First-principles data

r²SCAN run on TiHfPb₂O₆ (space group Fm3̄m) finished: V/N = 13 Å^3/atom
MS0 run on Bi₂AcLi₃ (space group P3̄m1) finished: V/N = 25 Å^3/atom
GGA-PBEsol run on hexagonal GaInO₃ finished: V/N = 12 Å^3/atom; vs observed: volume 11.42 Å³/atom (diffraction)
BEEF-vdW run on Mo₃S₄ (space group R3̄), -1.5% strain applied along the [11̄00] axis finished: V/N = 19 Å^3/atom; vs observed: unstrained Mo3S4 (R-3): volume 18.99 Å³/atom (diffraction)
PET-OMat-S (machine-learned potential) run on Cr₃B₄ (space group Immm), pressurized to 8 GPa finished: V/N = 8 Å^3/atom; vs observed: Cr3B4 (Immm) at ambient pressure: volume 8.20 Å³/atom (diffraction)
r²SCAN run on WLaSr₂O₆ (space group C2/m), ε_biax = +0.5% in the (001) plane finished: V/N = 15 Å^3/atom
GGA-PBEsol run on SrZn2Te3 (space group P-3m1) finished: V/N = 27 Å^3/atom
r²SCAN run on PdNiCa₂O₆ (space group R3) finished: V/N = 12 Å^3/atom
r²SCAN run on In₄Al₃P₅Bi₂ (space group R3m) finished: V/N = 22 Å^3/atom
r2SCAN+rVV10 run on MnMo₃Se₈ (space group R3̄m) finished: V/N = 21 Å^3/atom
r²SCAN run on IrFeMn₄Ta₂ (space group Pm) (remark: not the ground state; doubtful) finished: V/N = 15 Å^3/atom
r²SCAN run on SnCdAg₂S₂Se₂ (space group Fmm2) finished: V/N = 26 Å^3/atom
SevenNet-0 (machine-learned potential) run on CdZn3S3Se (space group R3m) finished: V/N = 18 Å^3/atom
GGA-PBEsol run on platinum pernitride (space group Pa3̄) finished: V/N = 9 Å^3/atom
GGA-PBEsol run on TaLi₂O₃ (space group Immm) finished: V/N = 9 Å^3/atom
MS-PBEl run on ScRh4Al3 (space group Pmmm) finished: V/N = 14 Å^3/atom